According to r2SCAN+rVV10, Heusler Rh2MnGe (Fm-3m) has an atomic volume of 13.6 Å³ per atom.
At the r2SCAN level, Li$_3$Rh$_3$O$_8$ (R-3m) shows an atomic volume of 10.6 Å³ per atom.
According to r2SCAN, NpNi$_4$Si (Cmmm) has an atomic volume of 13.4 Å³ per atom.
According to r2SCAN+rVV10, PdS$_2$O$_7$ (P2$_1$) has an atomic volume of 13.6 Å³ per atom.
According to r2SCAN, Ta2CCl2 (R-3m) has an atomic volume of 17.7 Å³ per atom.
At the rev-vdW-DF2 level, LiTi$_2$Cl$_6$ (P-31m) shows an atomic volume of 20.7 Å³ per atom.
At the r2SCAN level, Na$_3$Mo$_4$O$_{13}$ (Fmm2) shows an atomic volume of 12.2 Å³ per atom.
At the r2SCAN level, TiOsIrGa (F-43m) shows an atomic volume of 14.1 Å³ per atom.
According to r2SCAN, BaTe2 (I4/mcm) has an atomic volume of 39.5 Å³ per atom.
According to PBE, trirutile LiTaWO$_6$ has an atomic volume of 11.7 Å³ per atom.
According to r2SCAN, La$_3$ZrSb$_5$ (P6$_3$/mcm) has an atomic volume of 28.9 Å³ per atom.
According to r2SCAN, CaNiRu (Imma) has an atomic volume of 16.5 Å³ per atom.
According to r2SCAN, NdYOs$_3$Si$_3$ (P4/nmm) has an atomic volume of 18.2 Å³ per atom.
At the r2SCAN level, BaSrZrO$_4$ (Pbcm) shows an atomic volume of 16.2 Å³ per atom.
At the r2SCAN level, CuTaS$_3$ (Cm) (spin polarisation off) shows an atomic volume of 20.4 Å³ per atom. Measurements on CuTaS3 (Pnma) find a volume of 19.80 Å³/atom (diffraction).
According to r2SCAN+rVV10, ordered W$_{0.5}$Mo$_{0.5}$S$_2$ (Pm) has an atomic volume of 18.1 Å³ per atom.